| Compound | Space group | System | Method | Remark | Result | observed |
|---|---|---|---|---|---|---|
| NaAlSiO4 | I-4 | - | DFT-PBEsol | - | lowest zone-center optical phonon frequency (negative if imaginary) 133.4 cm-1; ε∞ (isotropic average) 2.414; lattice thermal conductivity at 300 K, averaged over x, y and z 5.774 W/mK; in-plane (⊥ c) lattice thermal conductivity at 300 K 6.279 W/mK; κL along the c axis at 300 K 4.765 W/mK; mean phonon thermal conductivity κph at 300 K, excluding phonon-isotope scattering 5.778 W/mK | NaAlSiO4 (nepheline, P63): thermal conductivity = 1.73 W/(m K) (295 K), thermal conductivity = 1.75 W/(m K) (295 K) |
| K2ZnCdSTe2 | Cm | - | DFT-r2SCAN | - | lowest zone-center optical phonon frequency (negative if imaginary) 42.41 cm-1; ε∞ (isotropic average) 5.227; directionally averaged long-wavelength refractive index 2.286 | - |
| Cd2Ag3 | Immm | -1.5% uniaxial strain along [001] | DFT-PBEsol | - | V/N 17.7 A^3/atom | - |
| BaNiCuSi (barium nickel copper silicide) | P-6m2 | - | SCAN | doubtful: it includes the strain energy of another functional's geometry | formation energy per atom -0.36 eV/atom | - |
| ZnSc2SnN4 (zinc scandium tin nitride) | I-4 | - | MACE-MPA-0 (machine-learned potential) | - | lowest zone-center optical phonon frequency (negative if imaginary) 132.7 cm-1 | - |
| ilmenite-type MnNiO3 | - | -2% biaxial strain in the (0001) plane | DFT-r2SCAN | without LO-TO splitting | ω_max(Γ) 685 cm-1 | - |
| Hg3ZnS2Te2 | Pmm2 | +1.2% biaxial strain in the (001) plane | DFT-PBEsol | - | V/N 28.2 A^3/atom | - |
| CaHfV2O8 (calcium hafnium vanadium oxide) | I-4m2 | - | DFT-HSE06 | - | calculated bandgap energy 4.07 eV | - |
| KNa3C4N4 | Pm | - | r2SCAN+D4 | - | maximum phonon frequency at Γ (simulation cell) 2161 cm-1; mixing enthalpy with respect to Pnma KCN and Pnma NaCN 4.652 meV per atom | - |
| Y2Ag3Pt3P2 (yttrium silver platinum phosphide) | Fmm2 | - | PET-MAD-S 1.6 (machine-learned potential) | - | shear sound speed (polycrystalline) 2.159 km s⁻¹; elastic Debye temperature θD 271.7 K | - |
| anatase (titania) | - | - | DFT-PBEsol | doubtful: two programs disagree under PBEsol | κL along the c axis at 300 K 5.418 W/mK | TiO2 (I41/amd): thermal conductivity = 4.3 W/(m K) (film, 345 nm, along c, 295 K, time-domain thermoreflectance) |
| Fe7Al2 intermetallic | P-3m1 | - | DFT-PBEsol | - | V/N 11.3 A^3/atom | - |
| In2Al2P3As | R3m | - | MS0 | - | formation energy per atom -0.47 eV/atom | - |
| rock-salt PbSe | Fm-3m | - | DFT-PBEsol | - | Hill shear modulus 29.43 GPa; Hill-averaged Young's modulus 74.66 GPa; elastic stiffness constant C11 135.3 GPa; elastic stiffness constant C12 12.95 GPa; elastic stiffness constant C44 17.16 GPa; VRH Poisson's ratio 0.268 | shear modulus = 25.9 GPa (clausthalite), Young's modulus = 64.8 GPa, C11 = 117.8 GPa (cubic, single crystal, 298 K), C12 = 19.7 GPa (rock salt, 77.4 K), C44 = 15.9 GPa (rock salt, 298 K), Poisson's ratio = 0.291 (isotropic average of measured elastic constants) |
| ordered Ba0.5Ca0.5O | P63/mmc | - | DFT-HSE06 | - | formation energy per atom -2.70 eV/atom | - |
| VPt | P4/mmm | - | WC | - | V/N 13.9 A^3/atom | volume = 14.08 Å³/atom (diffraction) |
| TiTaN (titanium tantalum nitride) | P4/nmm | - | DFT-PBEsol | doubtful | Drude plasma energy ħω_p along the c axis 2.850 eV | - |
| GeSnS3Te | P3m1 | -1.5% biaxial strain in the (0001) plane | HSE06+D3(BJ) | - | V/N 21.3 A^3/atom | - |
| Pd5AgSe (palladium silver selenide) | P4/mmm | - | DFT-HSE06 | - | lowest zone-center optical phonon frequency (negative if imaginary) 82.45 cm-1 | - |
| NbVN2 (niobium vanadium nitride) | Imm2 | - | DFT-PBEsol | doubtful | EPC constant λ 0.091; average distance an electron travels between collisions at 300 K 20.35 nm | - |
| Y4InAl2N7 (yttrium indium aluminum nitride) | R3m | - | DFT-HSE06 | - | calculated minimum direct band gap 2.468 eV | - |
| V2ZrN (vanadium zirconium nitride) | Cmmm | - | MACE-MPA-0 (machine-learned potential) | - | formation energy per atom -0.73 eV/atom | - |
| Cd4SnSe5 (cadmium tin selenide) | I4/mmm | +2% uniaxial strain along [110] | HISS | - | calculated bandgap energy 0.00 eV | - |
| Al2In2PAs3 | C2/m | +3.6% biaxial strain in the (001) plane, other dimensions held | CHGNet 0.3.0 (machine-learned potential) | without LO-TO splitting | ω_max(Γ) 366 cm-1 | - |